Calculated properties

BEEF-vdW gives BaSrCuAs2 in Cmc21 (+4.5% shear strain between [001] and [010]) (remark: doubtful: it relaxed to a cell whose proportions differ from the given one's by over 8%) a density of states within about 0.2 eV of the Fermi energy of 0.665 states/eV per atom, an elastic strain energy of 3.078 meV atom⁻¹ and a stress in shear of 0.721 GPa.
r2SCAN+D3(BJ)+SOC gives monoclinic VSeBr in P21/m a highest spin moment of any atom of 2.025 Bohr magnetons and a maximum magnitude of the site-projected orbital moment of 0.018 Bohr magnetons.
DFT-PBEsol predicts that stannite copper cadmium germanium sulfide has an electron effective mass of 0.08 m_e.
hybrid DFT (HSE06) gives tetragonal Cu2SnGaP4 in I-4 a calculated VBM–CBM gap of 0.0 eV.
DFT-PBEsol predicts that monoclinic Ba2MgIn3 in Cm (remark: without LO-TO splitting) has a top zone-centre optical mode of 216 cm⁻¹.
DFT (LDA) predicts that monoclinic Ra3Sr3SO5 in Cm (remark: doubtful: it includes the strain energy of another functional's geometry) has an E_f of -2.7 eV atom⁻¹.
DFT-PBEsol gives tetragonal Ba2SrNSb in P4/mmm an E_f of -0.9 eV atom⁻¹.
hybrid DFT (HSE06) gives monoclinic InAl2NAs2 in Cm (under an applied pressure of 4 GPa) a calculated VBM–CBM gap of 0.0 eV.
Experimentally, unstrained NaNiO2 (monoclinic Jahn-Teller distorted layered structure, C2/m) has an ordered moment of 1 μB (powder, for Ni, neutron diffraction). DFT (r2SCAN) gives monoclinic NaNiO2 (sodium nickel oxide) in P21/c (shear strain of +4.5% between the [100] and [010] directions) a highest spin moment of any atom of 0.865 Bohr magnetons, an elastic strain energy of 3.878 meV atom⁻¹ and a stress in shear of 2.821 GPa.
Stillinger-Weber (force field) gives wurtzite zinc sulfide in P63mc (uniaxially strained by -2.4% along [11-20]) an elastic strain energy of 2.914 meV atom⁻¹ and a uniaxial stress (+ tensile, − compressive) of -2.246 GPa.
DFT (r2SCAN) predicts that 10H-silicon carbide in P3m1 (uniaxially strained by -0.5% along [0001]) has an elastic strain energy of 0.459 meV atom⁻¹ and a uniaxial stress (+ tensile, − compressive) of -2.861 GPa.
Measurements on ScN (Fm-3m) find a highest zone-centre phonon of 340.7 cm⁻¹ (film, spectroscopic ellipsometry). DFT-PBEsol gives rock-salt ScN in Fm-3m (+3% biaxial strain in the (110) plane) (remark: without LO-TO splitting) a top zone-centre optical mode of 287 cm⁻¹.